DFT results

| Formula | Space group | Case | Method | Result | experiment |
|---|---|---|---|---|---|
| AuTi5N4 | #194 | - | PBEsol | total magnetic moment per atom 0.00 Bohr magnetons per atom | - |
| PbCd24Be7O32 | #8 | - | HSE06 | calculated Eg^SOC 1.11 eV; theoretical density 6.64 g cm⁻³; energy relative to competing phases 89 meV/atom | - |
| Cu2Al2TeS3 | C2 | interstitial O | the study of a defect (r2SCAN, against HSE06's band edges) | defect formation energy for a midgap Fermi level, minimized over the allowed atomic chemical potentials 2.41 eV; ΔEf of the interstitial (EF at mid-gap, μ of the pure element) -2.09 eV | - |
| hcp elemental magnesium | - | (20-21) surface plane | r2SCAN+rVV10 | workfunction 3.78 eV | Mg (P63/mmc): work function 3.66 eV |
| MgS | F-43m | - | HSE06 | calculated Eg (direct) 4.57 eV | - |
| Sc5Ge3N | #193 | (11-22) surface plane | r2SCAN | surface energy per unit area 1.35 J m-2 | - |
| Zn7Ni8CrO16 | #12 | - | r2SCAN+U | largest site-resolved magnetic moment 3.12 μ_B; magnetisation μ0M 0.00 T; E(lowest non-FM order) − E(FM) -18 meV per magnetic atom | - |
| Sc2Ti2O7 | #12 | - | r2SCAN+rVV10 | compression modulus 147 GPa | - |